Calculated properties

## LiBa3SrB3N6 (R-3m)
HSE results
calculated bandgap: 3.29 eV

## MgYPt4Al2, film, in (11-20) orientation,, film thickness ~9 Å, plane indexed on the ordered lattice, Zn replacing the outermost Mg atoms
r²SCAN results
calculated bandgap: 0.00 eV

## SrCO3 (Ama2)
r²SCAN results
calculated bandgap: 5.25 eV

## NbAu2 (P6/mmm)
HLE17 results
calculated bandgap: 0.00 eV

## MgCd2S2Te(11-20) (P3m1), 6.4 Å thick layer
PBEsol+D3 results
calculated bandgap: 1.95 eV

## ZnAl2Se4 (I-42m)
sX-LDA results
calculated bandgap: 2.68 eV
experiment: ZnAl2Se4 (I-4): band gap 3.52 eV (13 K, optical energy gap)

## SnSi3 (P-4m2)
GGA-PBEsol results
calculated bandgap: 0.00 eV

## Cs2PoI6 (Fm-3m)
HSE results
calculated bandgap: 2.46 eV

## MgCdS2 (Pna21), (010) surface, 4.1 Å film
HSE results
calculated bandgap: 3.90 eV

## Ta4NbC5 (I4/m), (001) surface, 6.7 Å film
HSE results
calculated bandgap: 0.00 eV

## BaSr4SnS6 (C2/m)
LDA results
calculated bandgap: 2.00 eV

## Pt2ZnGe2, film, in (11-20) orientation,, film thickness ~9 Å, plane indexed on the ordered lattice, Ag replacing the outermost Pt atoms
HISS results
calculated bandgap: 0.00 eV